First-principles data

At the DFT-HSE06 level, MoSi6PSe8S8 in P1 shows a calculated bandgap of 1.39 eV. According to r²SCAN+rVV10, the (0001) surface plane of magnesium fluoride in P-3m1 has an ionisation energy of 10.07 eV. According to RPBE, the (0001) surface of Sc2Co3Ga in R-3m (remark: on (0001), next to Co and Sc, at a higher saddle than the lowest, with the bond at 1.25 Å) has a transition-state energy ETS for dissociative adsorption of N2 with the RPBE functional of 0.00 eV. At the HSE06+D3 level, Na2Cd2S3 in R-3m shows a calculated bandgap of 2.49 eV. At the r²SCAN+rVV10 level, the (1 0 -1) surface plane of Y5Ta2O12 in C2/m shows a γ_surf of 1.44 J m⁻². According to DFT-r2SCAN, Zn2Ga2S5 in C2 has a formation energy of -0.89 eV/atom. At the DFT-r2SCAN level, YCdTiO4F in Pnma shows a shear modulus G of 45 GPa and an elastic modulus of 120 GPa. According to a learned potential (on structures that it relaxed and DFT didn't), Ni3Ga2Ge in P-6m2 (ion: C, by: interstitial, directions: 1) has an Em (C_i, lowest-barrier path, MLIP) of 0.59 eV. At the DFT-HSE06 level, vanadium pentafluoride in Pnma shows a calculated smallest direct gap of 4.82 eV. At the DFT-HSE06 level, Sr6P3N in R-3 shows a calculated smallest direct gap of 1.73 eV and a calculated electronic band gap Eg with SOC included of 1.54 eV. At the r²SCAN+rVV10 level, Ba3SrC6 in Pm shows a magnetization M of 0.00 μB per atom. According to r²SCAN+rVV10, the (111) surface of B-Nb2O5 in C2/c has an electron affinity (semilocal DFT) of 4.54 eV and a semilocal ionization energy of 7.54 eV. In experiments on Nb2O5 (phase not stated), the electron affinity is 4.25 eV and the ionisation energy is 7.79 eV. According to DD-RSH-CAM, sodium pyrosulfate in P-1 has a calculated bandgap of 10.84 eV. At the DFT-r2SCAN level, Ba2SnAs4 in I-42d shows a magnetization M of 0.00 μB per atom. At the r²SCAN, against HSE06's band edges level, interstitial H in CuBe2GaTe4 in I-42m shows a donor energy level below the bottom of the conduction band of 1.07 eV, an acceptor energy level EA measured from the top of the valence band of 0.55 eV, an ionization energy of the deepest defect level, measured from the nearer band edge of 0.55 eV and a H⁺ interstitial formation energy at the valence band edge of 1.51 eV. At the r²SCAN+rVV10 level, the (0 1 0) surface plane of ZnGaSbTe in Pmn2_1 shows an ionisation energy of 4.77 eV. At the DFT-r2SCAN level, BaCaBe4N4 in P4/nbm shows a density ρ of 3.77 g/cm³, a formation energy with respect to competing phases of -3 meV atom⁻¹ and a cohesion energy of 5.06 eV/atom. According to DFT-r2SCAN, NbMo3Co4Si4 in C2 (spin polarisation off) has a calculated bandgap of 0.00 eV. At the DFT-HSE06 level, Tm3Bi13O24 in P1 (remark: 4f levels left out) shows a calculated bandgap of 3.46 eV. According to DFT-r2SCAN, Co2HfGe in Pnma has a lowest energy change on exchanging the positions of two dissimilar atoms of 1.24 eV. According to r²SCAN+rVV10, LaGeSe3 in P21/c has a formation energy of -1.34 eV/atom. At the r²SCAN+U level, Mn11Ta4O21 in P-3c1 shows a magnetization M of 0.00 μB per atom. At the r²SCAN+rVV10 level, niobium oxytrifluoride in Imm2 shows a cell volume per atom of 12.8 Å^3/atom. According to G0W0@r²SCAN (with r²SCAN's spin-orbit coupling added), In2GaN3 in Cmc21 has a calculated G0W0+SOC direct band gap of 1.32 eV and a calculated Eg,dir − Eg (G0W0+SOC) of 0.00 eV. At the DFT-r2SCAN level, Co7Ge2 in P-3m1 shows a magnetization M of 1.23 μB per atom. According to DFT-HSE06, ZnAl2SiAs4 in I-4 has a calculated smallest direct gap of 1.82 eV, a calculated electronic band gap Eg with SOC included of 1.72 eV, a density ρ of 4.16 g/cm³ and a formation energy with respect to competing phases of 17 meV atom⁻¹. At the DFT-HSE06 level, BP in P63mc shows a cell volume per atom of 11.6 Å^3/atom. Experimentally, BP (F-43m) has a volume of 11.77 Å³/atom (diffraction). According to DFT-r2SCAN, the (1 1 0) surface plane of Sc4WRu5 in P4/m has a γ_surf of 2.29 J m⁻². At the r²SCANh level, ScRhTe in F-43m shows a magnetization M of 0.00 μB per atom. At the r²SCAN+U level, dicalcium ferrite in P-3m1 shows a weighted surface energy of the Wulff shape of 0.74 J m⁻², a relative area of the most exposed facet family in the Wulff construction of 65 %, an equilibrium morphology flatness of 1.17, an elongation ratio of the Wulff shape of 1, a sphericity of the equilibrium crystal shape of 0.84 and a formation energy ΔEf for a 5 nm crystallite of -2.298 eV/atom. According to DFT-r2SCAN, TlAsTeO6 in P-31c has a magnetization M of 0.00 μB per atom. At the DFT-r2SCAN level, CuSi2P3 in Cc shows a r2SCAN electronic dielectric constant of 12.68.